Calculated properties

MgF2·4H2O in C2/m by r²SCAN → electronic permittivity by r2SCAN 1.90
UAsTe in P4/nmm by r2SCAN+rVV10 (remark: the magnetic order is undecided) → net magnetic moment 0.84 μB per atom [lab value: UAsTe (I4/mmm): saturation moment per atom = 0.43 μB (magnetization)]
Li2V5F12 in R-3 by r2SCAN+U → formation energy -2.93 eV per atom
rhombohedral La2NiMnO6 in R-3 by GGA-PBE → density 6.87 g/cm³, energy above competing phases -28 meV/atom, cohesive energy 6.03 eV/atom
CdPt(CN)4 in Immm by r²SCAN → net magnetic moment 0.00 μB per atom
Rb2Ag(CN)2 in P-1, gap: HSE06, wavelength: 589, thickness: 500 by an independent-particle absorption spectrum with spin-orbit coupling (PBE, with HSE06's shift) → absorption coefficient at 589 nm with spin-orbit coupling 0.00 per μm
lithium dititanate in Imma, spin-unpolarized by r²SCAN → density 3.09 g/cm³, cohesive energy 5.89 eV/atom [lab value: Li2Ti2O5 (cubic): density = 3.5 g/cm³]
Gd4Mg2Ni2Ag in Cmmm by r²SCAN → formation energy -0.22 eV per atom
TbNiIn in P-62m by GGA-PBE → shear modulus 31.5 GPa, Young's modulus 84 GPa
MnRuBr6 in R3 by HSE → band gap by HSE06 0.99 eV
Li3CoNbO5 in P1 by r2SCAN+U → volume 9.3 Å³ per atom
Y2Co15Ni2 in R-3m by r²SCAN → volume 12.6 Å³ per atom
Nb5AlSn2 in I4/mcm by GGA-PBE → volume 18.6 Å³ per atom
P4S4 in P21 by r2SCAN+D4 → net magnetic moment 0.00 μB per atom
Cs3Ag3P2 in R-3m by HSE → calculated least direct gap 2.11 eV, density 5.00 g/cm³, energy above competing phases -70 meV/atom
sodium scandium tetrafluoride in I4_1/a by r²SCAN → volume 11.8 Å³ per atom [lab value: NaScF4 (P31): volume = 12.50 Å³/atom (293 K, diffraction)]